First-principles data

Ca2H5Rh (P4/mmm) / r2SCAN / maximum local magnetic moment: 0.05 Bohr magnetons / net magnetization: 0.08 T / absolute spin polarisation at the Fermi level: 23 %
C2Na2Pt (P-3m1) / r2SCAN+rVV10 (remark: without LO-TO splitting) / highest Γ-point phonon frequency: 1858 1/cm; vs experiment: highest zone-centre phonon 1845 cm⁻¹ (powder, Raman)
Tl2HgSnTe4 (I-42m) / HSE06 with spin-orbit coupling / spin splitting at the bottom of the conduction band with the HSE06 hybrid functional: 3 meV / HSE06 band gap including spin-orbit coupling: 0.40 eV / uniaxial share of the spin texture around the valence band maximum, calculated with HSE06: 50 % / VBM spin splitting (HSE06): 0.000 meV / HSE06 valence-band-edge Rashba constant: 0.07 eV Å / Eg^dir − Eg (HSE06+SOC): 0.39 eV
MoAgZn8 (P-3m1) / r2SCAN / net magnetic moment μ: 0.0 μB/atom
rock-salt germanium selenide / r2SCAN with spin-orbit coupling / signed inversion gap at the r2SCAN level (positive if normal, negative if inverted): -0.09 eV
Bi2Cs2O6Zr (R-3m) / r2SCAN / net magnetic moment μ: 0.0 μB/atom
GeHg3S4Se (P1) / r2SCAN / effective hole mass mh* along the direction of largest mass: 1.74 m₀ / hole DOS mass: 1.49 m₀ / energy separation to the next band at the valence band maximum: 0.06 eV / minimum splitting between the top two valence bands near the VBM: 0.01 eV
Al3RbTe5 (Cm) / r2SCAN+rVV10 / εs: 10
C2F3KO3 (Cm), element: O / r2SCAN, with a core hole / average O 1s core-electron binding energy (CEBE) in the core-hole approach: 531.31 eV / site-to-site spread in O 1s binding energy (max − min): 2.98 eV
CuI4Tl3 (I-43m) / r2SCAN / computed smallest valence-to-conduction band separation at the same k-point: 1.86 eV
Lu2NiPd (P4/mmm) / r2SCAN / volumetric mass density: 11.39 g/cc / energy above the convex hull of competing phases: 27 meV/atom / atomisation energy per atom: 5.03 eV/atom / Fermi-level density of states: 0.54 per eV per atom
Br2NbSe2 (C2/m) / an optimally tuned hybrid (PBE-based, with a spin-orbit correction) / computed Eg,dir − Eg,fund (OT hybrid functional): 0.07 eV
I2O4SSn (P4/nmm) / r2SCAN+rVV10 / net magnetic moment μ: 0.0 μB/atom
CuRbSe (Cmcm) / r2SCAN+rVV10 / volumetric mass density: 3.60 g/cc / atomisation energy per atom: 3.27 eV/atom
Ba8PbP4 (I-4), temperature: 300 / Boltzmann equation in PET-MAD, on a structure that the potential relaxed and DFT didn't / off-diagonal fraction κOD/κL at 300 K (phonon Boltzmann transport, MLFF): 20 % / four-phonon scattering fraction for heat-carrying phonons at 300 K (BTE, MLIP): 7 % / phonon mean-free-path at a normalised accumulated thermal conductivity of 0.5 at 300 K (Peierls–Boltzmann equation, ML interatomic potential): 14.1 nm
Sc3PtO (Pm-3m), no spin / r2SCAN / volumetric mass density: 7.16 g/cc / atomisation energy per atom: 5.99 eV/atom / Fermi-level density of states: 1.163 per eV per atom
sapphire (alumina) / r2SCAN, of the electrons alone, at long wavelengths / n: 1.749 / birefringence Δn: 0.009; vs experiment: refractive index 1.77 (ruby, ruby), size of the birefringence 0.008 (sapphire, single crystal, at 1053 nm)
Sr4Cu3Ga (P-6m2), wavelength: 555, thickness: 10 / PBEsol / minimum plasma energy over polarizations: 3.08 eV / median-to-maximum ratio of the plasma frequencies along the three principal axes: 1 / reflectance at 555 nm: 63 % / −Re(ε)/Im(ε) at a wavelength of 555 nm: 1.32 / lightness index L*: 83 / CIE a*: -2
NaNbTe4Tl2 (I-42m) / HSE06 / computed electronic band gap: 1.5 eV
CsKAs3 (Fmmm) / r2SCAN / volume per atom: 36 Å3/atom
AsLiNbSi (P4/nmm) / PBEsol with the coupling to phonons / Sommerfeld constant γ: 6.89 mJ/(mol K²)
B2CaMgO6Rb2 (P-3m1) / HSE06, of the electrons alone, at long wavelengths / birefringence Δn: 0.058 / n: 1.675
Cl4GdLi (I4_1/a) / r2SCAN+rVV10 (remark: the magnetic order is undecided) / net magnetic moment μ: 1.2 μB/atom
Cu3Lu5NiY (P4mm) / r2SCAN / volume per atom: 21 Å3/atom
CoP2W (P6_3/mmc) / PBEsol / ξ0 (clean limit): 573 nm / λ⟨ω²⟩: 334 meV² / London penetration depth λL in the clean limit: 53 nm / ω_log: 21.0 meV
B2IrMo (Imm2) / r2SCAN+rVV10 / volumetric mass density: 12.05 g/cc / atomisation energy per atom: 6.81 eV/atom / Fermi-level density of states: 0.391 per eV per atom
Cs2PbGeBr6 (P21/m) / r2SCAN / volumetric mass density: 4.31 g/cc / energy above the convex hull of competing phases: 27 meV/atom / atomisation energy per atom: 2.95 eV/atom
BiLaS (P4/nmm) / r2SCAN / volume per atom: 28 Å3/atom
AlC2Mo2Ti (P6_3/mmc) / PBEsol / volume per atom: 12 Å3/atom
CoHfZr2 (Cmcm) / r2SCAN / net magnetic moment μ: 0.0 μB/atom
cesium tetraiodoferrate(III) (CsFeI4) (I-4) / HSE06 / computed smallest valence-to-conduction band separation at the same k-point: 2.50 eV
BaI6InTl3 (R3c) / r2SCAN+rVV10 / computed electronic band gap: 2.6 eV